First-principles data

compound  space group  system  theory  remark  result  measured
hcp copper  -  biaxially strained by +2.4% in the (11-20) plane  ADP (force field)  -  volume 12.1 Å³ per atom  unstrained Cu (Fm-3m): volume 11.81 Å³/atom (diffraction)
hexagonal Au2In  P6_3/mmc  -  SevenNet-0 (machine-learned potential)  -  energy of formation -0.12 eV per atom  -
orthorhombic K2Ca2Cl5Br  Cmmm  -  PET-MAD-S 1.6+D3(BJ) (machine-learned potential)  without LO-TO splitting  top optical phonon 301 cm⁻¹  -
triclinic sodium manganese dioxide  P-1  under 4.5 GPa pressure  DFT (PBE)  -  largest spin moment on one atom 3.491 μB  NaMnO2 (P-1) at ambient pressure: ordered moment 2.92 μB (for Mn, neutron powder diffraction)
PbS  Cmcm  -  rev-vdW-DF2  -  volume 26.0 Å³ per atom  PbS (Fm-3m): volume 25.91 Å³/atom (150 K, diffraction)
monoclinic HfSi3O8  C2  -  DFT (PBEsol)  -  theoretical band gap 5.18 eV  -
orthorhombic PbNi3S4  Pmmm  -  PET-OMat-S (machine-learned potential)  -  energy of formation -0.26 eV per atom  -
trigonal Fe3Co4Ni2Ge3  P-3m1  -  DFT-LDA  -  net moment 1.09 μB per atom  -
hcp magnesium  -  under 2 GPa pressure  DFT (PBE)  -  density of states within about 0.2 eV of the Fermi level 0.411 states/eV per atom  -
monoclinic AlGa3O6  Cm  biaxially strained by +1.5% in the (001) plane  TPSS  -  theoretical smallest direct gap 2.661 eV  Al0.5Ga1.5O3 (alloy, monoclinic beta, C2/m): band gap 5.15 eV (film, XPS energy loss onset)
orthorhombic VHf2NbC4  Pmmm  -3% biaxial (001) strain at constant perpendicular cell length  r2SCAN meta-GGA  -  mean distance to the nearest neighbour 2.172 Å; shortest distance from V to its first shell of neighbours 2.172 Å; longest distance from V to its first shell of neighbours 2.175 Å  -
rhombohedral Pt3NiAl4  R3  biaxially strained by +0.5% in the (0001) plane  PET-OMAD-S (machine-learned potential)  -  energy relative to the unstrained cell 0.600 meV/atom; mean in-plane stress, positive in tension 1.378 GPa  -